Computed values

* rhombohedral RhPt2Zn (space group R-3m, rhombohedral), (11-20) slab, 9.6-Å-thick slab: HISS theoretical electronic band gap 0.00 eV
* LaOBr (space group P4/nmm), (101) surface, 14.3 Å film: MS-PBEl (remark: doubtful: it includes the strain energy of another functional's geometry) specific surface energy 0.64 J/m^2
* triclinic CuNb2O6 (space group P-1, triclinic), (100) slab, 7.3-Å-thick slab: r2SCAN (remark: not the ground state) CBM depth below vacuum 5.29 eV
* monoclinic RbAgS3 (space group C2/c, monoclinic): HSE06 harmonic mean of the directional hole effective masses 2.621 mₑ
* TiMoAlC (space group P63mc): PBEsol second-order elastic constant C33 316.1 GPa, second-order elastic constant C44 142.4 GPa, Voigt-Reuss-Hill Poisson ratio ν_VRH 0.205, aggregate compressional wave velocity VP 7.808 km s⁻¹, vt (polycrystal) 4.756 km s⁻¹, Debye temperature (elastic) 662.3 K
* NbRhPtCu (space group I-4m2): PET-MAD-S 1.6 (machine-learned potential) G_VRH 83.76 GPa, VRH Young's modulus 222.5 GPa, second-order elastic constant C11 271.9 GPa, second-order elastic constant C12 203.7 GPa, second-order elastic constant C13 156.9 GPa, second-order elastic constant C33 369.1 GPa
* orthorhombic CaTiO3 (space group Imma, orthorhombic), sulfur substituting for oxygen (4-fold site), sublattice concentration 1/24: HSE06 unit-cell parameter a 5.492 Å, lattice constant b 7.724 Å, c-axis length 5.477 Å, average distance from the impurity site to the 2 nearest atoms 2.265 Å, ΔV/V (per-atom volumes) 4.380 %
* triclinic CsLiCdO2 (space group P-1, triclinic), (010) slab, 22.5-Å-thick slab: PBEsol CBM depth below vacuum 2.37 eV
* tetragonal Cr2Pd9Sb (space group P4/mmm, tetragonal): AM05 density of states N(E) averaged over approximately EF ± 0.4 eV 1.021 states/eV per atom, spin polarization near the Fermi level 48.50 %, highest spin magnetic moment among all atomic sites 2.964 Bohr magnetons
* tetragonal Ni4Cu3Zn (space group I4/mmm, tetragonal), (100) slab, 7.9-Å-thick slab: HSE06 (remark: doubtful: the cells may be in different spin or electronic states, so their differences needn't come from the stated change) work function Φ 4.76 eV
* monoclinic ZrSnS4 (space group C2/m, monoclinic), two-dimensional (2D) nanosheet, 2 ML: HSE06+D3(BJ) theoretical electronic band gap 2.08 eV
* tetragonal Ca2Pt3AlGe4 (space group P-4m2, tetragonal), neutral calcium vacancy, 30-atom cell, chemical potentials of the pure elements: PBEsol (remark: doubtful) E_f 3.66 eV
* CrNiP (space group P-62m), neutral P vacancy (3-fold site), 27-atom cell: PBEsol+DMFT max. long-lived d moment (PM state) 2.147 Bohr magnetons, largest instantaneous d-shell moment m_inst 2.836 Bohr magnetons
* monoclinic Ca3Zn2As4 (space group C2/m, monoclinic), (010) slab, 6.2-Å-thick slab: r2SCAN work function Φ 3.51 eV
* tetragonal FePtCu2 (space group I-4m2, tetragonal): PBEsol+DMFT max. long-lived d moment (PM state) 2.664 Bohr magnetons, largest instantaneous d-shell moment m_inst 2.828 Bohr magnetons
* orthorhombic InGa2AsSb2 (space group Imm2, orthorhombic), (010) slab, 12.9-Å-thick slab: HSE06 theoretical electronic band gap 1.16 eV
* tetragonal Ag2CuSnSe4 (space group I-42m, tetragonal), (100) slab, 11.4-Å-thick slab: BEEF-vdW density of states N(E) averaged over approximately EF ± 0.2 eV 0.456 states/eV per atom
* rhombohedral Pt2AgB (space group R3m, rhombohedral), (11-20) slab, 4.5-Å-thick slab: r2SCAN average nearest-neighbor distance 2.215 Å, vertical distance between the film's topmost and bottommost nuclei 3.270 Å, separation of the closest pair of atoms 1.968 Å
* monoclinic NaInSeTe (space group Cc, monoclinic), neutral selenium vacancy, 32-atom cell, chemical potentials of the pure elements: vdW-DF2 (remark: doubtful: it includes the strain energy of another functional's geometry) E_f 1.24 eV
* monoclinic ZrS3 (space group P21/m, monoclinic): HSE06+D3(BJ) theoretical electronic band gap 1.90 eV; vs experimental value: band gap = 1.91 eV
* hexagonal GdCuGe (space group P63/mmc, hexagonal), (11-20) slab, 8.4-Å-thick slab: PBEsol average nearest-neighbor distance 2.554 Å, vertical distance between the film's topmost and bottommost nuclei 6.402 Å, separation of the closest pair of atoms 2.374 Å
* ZnTe: HSE06 theoretical width of the largest electronic gap close to EF 2.155 eV, theoretical energy gap between occupied and unoccupied states 2.155 eV; vs experimental value: band gap = 2.3 eV (300 K)
* Ta6Ru5Rh, (100)-cut slab, thickness ≈ 12 Å, indexed as {110} in the underlying tetragonal cell, Fe substituted for the outermost Ru: r2SCAN magnetic moment 0.21 μB/atom
* trigonal NbSn4S8Se2 (space group P-3m1, trigonal), bismuth substituting for selenium, sublattice concentration 1/6: LDA (remark: doubtful: the cells may differ in a second way, such as a distortion that only some of them made, so their differences needn't come from the stated change) density of states N(E) averaged over approximately EF ± 0.4 eV 0.208 states/eV per atom